Formula; Symmetry; Case; experimental value; Functional; Remark; Result
MgCoBO4; Ccc2; -; -; PBE+U; -; formation energy -2.32 eV per atom
NaBiSe2; Imma; -; -; PET-OMat-S (machine-learned potential); -; "transverse speed of sound in a polycrystal 1.892 km/s; elastic Debye temperature 208.4 K"
Pb2ZrSnO6; Cm; -1.2% biaxial strain in the (001) plane; -; LAK; -; mean electron effective mass 0.35 electron masses
cubic aluminium arsenide; -; -; volume 22.67 Å³/atom (diffraction); MACE-MPA-0+D3(BJ) (machine-learned potential); -; volume 22.8 Å³ per atom
phosphorus(III) iodide (PI3); R-3; at p = 8 GPa; -; rev-vdW-DF2; -; mean electron effective mass 0.25 electron masses
AsIZn2; R3m; biaxially strained by +2% in the (0001) plane; -; DFT (PBEsol); -; strain normal to the (0001) plane -1.186 %
GaInAsSb; R3m; -; -; DFT (LDA); -; "density 5.726 g/cm³; mean distance to the nearest neighbour 2.526 Å; lattice constant a 4.277 Å; lattice constant c 20.94 Å; mean distance from the In site to its 4 nearest neighbours 2.664 Å"
zinc telluride (ZnTe); P6_422; biaxially strained by +1.5% in the (0001) plane; unstrained ZnTe (sphalerite, F-43m): band gap 2.25 eV (at Γ); HSE06@PBE; -; calculated smallest direct gap 0.981 eV
BaSnTi2O6; P4/mmm; -; -; DFT (PBEsol); -; "shear modulus (Hill average) 97.15 GPa; Young's modulus (Hill average) 248.0 GPa; elastic constant C11 312.4 GPa; elastic constant C12 123.8 GPa; elastic constant C13 117.2 GPa"
ilmenite CdSnO3; R-3; +2.4% uniaxial strain along [0001]; -; DFT (LDA); -; mean electron effective mass 0.15 electron masses
O4TiW; I-4m2; -; -; DFT (PBEsol); -; density of states within about 0.2 eV of the Fermi level 0.304 states/eV per atom
InN4Sc2Y; P4/mmm; -; -; DFT (LDA); -; volume 12.1 Å³ per atom
CMnSV; P3m1; ε_biax = +2.4% in the (0001) plane, all other strains zero; -; DFT (PBEsol); -; "density of states within about 0.2 eV of the Fermi level 0.692 states/eV per atom; spin polarisation near the Fermi level -15.83 %; largest spin moment on one atom 2.203 μB; mean in-plane stress, positive in tension 8.060 GPa"
MnFePtNi5; Immm; +2% uniaxial strain along [001]; -; DFT (PBEsol); -; volume 11.5 Å³ per atom
rock-salt GaN; Fm-3m; -; -; PBEsol+D3(BJ); doubtful: it includes the strain energy of another functional's geometry; energy relative to the P63mc structure 36.71 meV/atom
NbO4Ti; Pc; -; -; DFT (r2SCAN); -; net magnetic moment 0.17 μB per atom
NaFeO2; R-3m; +0.8% uniaxial strain along [0001]; -; DFT (LDA); -; mean transverse strain -0.175 %
BiIn4P2Sb; R3m; -; -; DFT (LDA); -; formation energy -0.06 eV per atom
columbium (Nb); Im-3m; -; volume 18.07 Å³/atom (diffraction); optB88-vdW; -; volume 18.3 Å³ per atom
ordered CdSe0.5Te0.5; Pmc2_1; -; -; MACE-MPA-0+D3(BJ) (machine-learned potential); -; volume 31.8 Å³ per atom
BiInSe2Te; -; free-standing 2D crystal; -; DFT (PBEsol); doubtful; ionization potential 5.72 eV
Se3TeTiW; -; free-standing 2D crystal, -1.5% equibiaxial in-plane strain; -; DFT (PBE); -; "density of states within about 0.2 eV of the Fermi level 0.558 states/eV per atom; energy relative to the unstrained cell 5.703 meV/atom; mean in-plane stress, positive in tension -1.729 N/m"
Al6Se7; P2_1/m; -; -; PET-MAD-S 1.6 (machine-learned potential); -; lowest optical phonon at the zone centre (negative if imaginary) -79.42 cm⁻¹
NbSe8W3; P-6m2; biaxially strained by +2% in the (0001) plane; -; r2SCAN+rVV10; -; "density of states within about 0.4 eV of the Fermi level 0.216 states/eV per atom; energy relative to the unstrained cell 11.69 meV/atom; mean in-plane stress, positive in tension 4.291 GPa"
Li2TaNbO6; C2; +2% biaxial strain in the (100) plane; -; HSE06@PBE; -; calculated smallest direct gap 5.949 eV
CP2Ti4; P-62m; -; -; SevenNet-l3i5 (machine-learned potential); -; formation energy -1.17 eV per atom
ordered Ge1.5Si1.5N4; Pm; ε_biax = -1.5% in the (100) plane, all other strains zero; -; DFT (PBEsol); doubtful; hole mass (harmonic mean over directions) 1.629 m_e
ordered WS0.25Se1.75; P3m1; -; -; PBE+D3(BJ); -; calculated band gap 0.80 eV
ZB indium monophosphide; -; -; highest zone-centre phonon 305 cm⁻¹ (zinc blende, single crystal, 300 K, Raman scattering); DFT (PBEsol); without LO-TO splitting; highest zone-center phonon frequency 295 cm⁻¹
Cd2ZnSe3; I-4m2; -1% biaxial strain in the (001) plane; -; DFT (PBE); -; "hole mass (harmonic mean over directions) 0.157 m_e; energy relative to the unstrained cell 1.025 meV/atom; mean in-plane stress, positive in tension -0.521 GPa"
ordered CdS0.75Se0.25; Pmm2; biaxially strained by -0.8% in the (001) plane; -; DFT (PBE); -; "lattice constant a 4.204 Å; lattice constant b 8.413 Å; lattice constant c 6.055 Å; density 4.845 g/cm³; mean distance to the nearest neighbour 2.576 Å; shortest distance from Cd to its first shell of neighbours 2.561 Å"
CdPbSSe; R3m; -; -; PW91; -; volume 32.4 Å³ per atom